First-principles data

Ca5(BO3)3F [Cm] | PBE0 | theoretical energy band gap 6.7 eV
B1 silver fluoride, r2SCAN-optimized structure | HSE06 with spin-orbit coupling | theoretical energy band gap 1.3 eV [measured: band gap 2.8 eV]
α-Bi2O2(SeO3) [Aem2] | HSE06+D3 | theoretical energy band gap 4.1 eV
Pb7Bi4Se13 [C2/m] | DFT-HSE06 | theoretical energy band gap 1.0 eV [measured: band gap 0.29 eV (monoclinic)]
delta-yttrium sulfide, r2SCAN-optimized structure | r2SCANh | theoretical energy band gap 2.5 eV [measured: band gap 2.58 eV (monoclinic)]
GaMo4S8 [F-43m], on the r2SCAN structure | DFT-HSE06 | theoretical energy band gap 0.8 eV
orpiment (arsenic trisulfide), at the r2SCAN+rVV10 geometry | QSGW with the vertex | theoretical energy band gap 3.1 eV [measured: band gap 2.5 eV (monoclinic)]
rocksalt samarium monosulfide, valence configuration includes 4f | HSEsol | theoretical energy band gap 0.0 eV [measured: band gap 0.2 eV]
rock-salt BaSe [Fm-3m], on the r2SCAN+rVV10 structure | r2SCANh | theoretical energy band gap 2.9 eV [measured: band gap 3.42 eV (NaCl type, single crystal, 2 K, indirect, X conduction band to Gamma valence band)]
PbCl2-type ThS2 [Pnma] | r2SCAN+D4 | theoretical energy band gap 1.4 eV
alpha-iron orthosilicate | rev-vdW-DF2 | theoretical energy band gap 0.0 eV
half-Heusler titanium cobalt antimonide [F-43m] | PBE0 | theoretical energy band gap 2.1 eV
EuZnGeS4 [Fddd] | PBE+D3 | theoretical energy band gap 0.0 eV [measured: EuZnGeS4 (orthorhombic, Fdd2): band gap 2.26 eV (single crystal)]
RbBiGeS4 [P21/c] | r2SCAN, corrected for spin-orbit coupling | theoretical energy band gap 1.9 eV [measured: RbBiGeS4 (monoclinic): band gap 2.23 eV]
KGaSnSe4 [I222] | HSE06+D3 | theoretical energy band gap 2.6 eV [measured: KGaSnSe4 (γ, cubic, Pa-3): band gap 2.1 eV]
trigonal cesium antimony chloride [P321], at the r2SCAN+rVV10 geometry | r2SCANh | theoretical energy band gap 3.0 eV [measured: optical gap 2.86 eV (single crystal, 295 K, UV-vis absorption edge)]
calcium tantalum oxynitride [Pmc21], r2SCAN-optimized structure | DD-r2SCANH with spin-orbit coupling | theoretical energy band gap 3.0 eV [measured: CaTaO2N (orthorhombic perovskite, Pnma): band gap 2.4 eV (powder, diffuse reflectance)]
tetragonal cerium vanadate [I41/amd] | rVV10 | theoretical energy band gap 0.0 eV [measured: band gap 1.8 eV (powder, diffuse reflectance)]
BiMn2O5 [Pbam] | PBE+D3 | theoretical energy band gap 0.8 eV [measured: band gap 1.2 eV (approximate value)]
rock-salt SrS [Fm-3m] | HSE06+D3 | theoretical energy band gap 3.4 eV [measured: band gap 4.3 eV (face-centred cubic)]
pyrochlore La2Hf2O7 [Fd-3m] | DFT-HSE06 | theoretical energy band gap 6.0 eV [measured: La2Hf2O7 (pyrochlore, Fd-3m): optical gap 5.55 eV (film, indirect, annealed at 950 C, transmittance Tauc plot)]
pyrite-type manganese ditelluride [Pa-3] | HSEsol | theoretical energy band gap 0.5 eV
vanadium(III) oxychloride [Pmmn], structure optimized with r2SCAN+rVV10+U | DFT-HSE06 | theoretical energy band gap 3.0 eV [measured: band gap 2.0 eV (bulk)]
sodium lutetium sulfide [R-3m], r2SCAN-optimized structure | DFT-HSE06 | theoretical energy band gap 3.3 eV
ytterbium phosphate [I41/amd] | vdW-DF3-opt2 | theoretical energy band gap 0.0 eV
zincblende gallium antimonide [F-43m] | HSEsol | theoretical energy band gap 0.9 eV [measured: band gap 0.67 eV (zincblende, 300 K)]
strontium zirconate [Pnma] | r2SCANh | theoretical energy band gap 5.2 eV
strontium nitrate [Pa-3] | DFT-PBE | theoretical energy band gap 3.8 eV
antimony selenoiodide [Pnma], at the r2SCAN+rVV10 geometry | CAM-B3LYP | theoretical energy band gap 4.4 eV [measured: band gap 1.7 eV]
β-NaFeO2-type zinc germanium nitride, r2SCAN-optimized structure | HISS | theoretical energy band gap 4.1 eV [measured: band gap 3.3 eV (approximate value)]
antifluorite magnesium plumbide, r2SCAN-optimized structure | PBEsol-1/2 | theoretical energy band gap 1.0 eV
2H-molybdenum diselenide | vdW-DF-cx | theoretical energy band gap 0.8 eV [measured: band gap 1.1 eV (indirect)]